Computed values

[r²SCAN] Sc4ZrFe5 (space group P4/mmm), at 6 GPa (remark: doubtful): DOS spin polarization near EF = -48.49 %
[HSE] NaLiZnS2 (space group Cm), cell parameters taken from NaLiMnS2: Hill shear modulus = 21.40 GPa, E_VRH = 53.04 GPa, VRH Poisson's ratio = 0.239, longitudinal sound velocity vl (polycrystalline) = 4.771 km s⁻¹, polycrystalline shear wave velocity = 2.794 km s⁻¹, Debye temperature derived from elastic moduli = 343.8 K
[GGA-PBEsol] Cs3Ag2Cl3IBr (space group I-4m2): conduction-band effective mass = 0.36 mₑ
[MS2] HfSn2GeO8 (space group Cmmm) (remark: doubtful: it includes the strain energy of another functional's geometry): formation energy from the elements = -2.3 eV/atom
[MACE-MPA-0 (machine-learned potential)] Rb2TaNbO6 (space group Imm2) (remark: without LO-TO splitting): highest Γ-point phonon frequency = 842 cm^-1
[GW (G0W0 from HSE06)] NaAgO2 (space group Cmcm): calculated bandgap energy = 3.0 eV
[GGA-PBEsol] SrCoCdGa2 (space group P4/mmm): formation energy from the elements = -0.3 eV/atom
[EAM (force field)] Ni2CuAl (space group P4/mmm) (remark: doubtful: it relaxed to a cell whose proportions differ from the given one's by over 8%): elastic stiffness constant C44 = 48.59 GPa, VRH Poisson's ratio = 0.289, longitudinal sound velocity vl (polycrystalline) = 3.932 km s⁻¹, polycrystalline shear wave velocity = 2.143 km s⁻¹, Debye temperature derived from elastic moduli = 306.9 K
[PET-OMat-S (machine-learned potential)] Ni6SiGe (space group P4/mmm), +1% uniaxial strain along [100]: cell volume per atom = 11 A^3/atom
[SCAN] Cu3AsS3Se (space group Ama2) (remark: doubtful: it includes the strain energy of another functional's geometry): energy relative to the ordered Cm structure = 2.986 meV atom⁻¹
[rev-vdW-DF2] NbSn2S2Se4 (space group P3m1): density of states within about 0.2 eV of the Fermi energy = 0.484 states/eV per atom
[rVV10] C4H5BrClN3 (space group P-1): cell volume per atom = 12 A^3/atom [measured: volume = 11.97 Å³/atom (158 K, diffraction)]
[HSE06+BSE] ilmenite-type ZnGeO3 (space group R-3), +2.25% shear strain between [0001] and [1-100]: n_BSE(589 nm) = 1.990
[MS0] Cs3Rb2AuBiSb (space group R3m): cell volume per atom = 45 A^3/atom
[rSCAN] LaNiCuSi2 (space group P4/nmm), +1.5% biaxial strain in the (001) plane: density of states within about 0.2 eV of the Fermi energy = 0.389 states/eV per atom
[PET-OMat-S (machine-learned potential)] InBP2 (space group P3m1): cell volume per atom = 18 A^3/atom
[GGA-PBEsol] Mg6Te5Se (space group C2/m), [001]–[010] shear strain: +3.6%: conduction-band effective mass = 0.23 mₑ
[rigid-ion Morse (force field)] Ni2GeO4 (space group Fd-3m), [110] axis strained uniaxially by +1.5%: strain-induced change in total energy = 1.713 meV atom⁻¹, uniaxial stress σ (positive in tension) = 3.584 GPa
[GGA-PBEsol] Ti4VIn3 (space group I4/mmm): lowest zone-centre optic mode frequency (negative when imaginary) = 96.47 cm^-1
[r²SCAN] MnCu5P (space group P4/mmm) (remark: doubtful: it includes the strain energy of another functional's geometry): formation energy from the elements = 0.0 eV/atom
[HSE06+D3] CO2 (space group P42/mnm), at 2 GPa: conduction-band effective mass = 0.72 mₑ
[PET-OMat-S (machine-learned potential)] ordered In0.6Al0.4P0.6Sb0.4 (space group Imm2): formation energy from the elements = -0.2 eV/atom
[BLYP] SnO2 (space group Fd-3m): cell volume per atom = 17 A^3/atom [measured: SnO2 (P42/mnm): volume = 11.91 Å³/atom (diffraction)]
[HSEsol] Tl2ZnF4 (space group I4/mmm), ε_biax = +2% in the (001) plane: strong-absorption edge at α = 10 × 10⁴ cm⁻¹ = 5.139 eV, power reflection coefficient at 589 nm = 8.690 %, index of refraction n for 589 nm light = 1.836, extinction coefficient κ (λ = 589 nm) = 0.000, index of refraction n for 193 nm light = 2.011, extinction coefficient κ (λ = 193 nm) = 1.135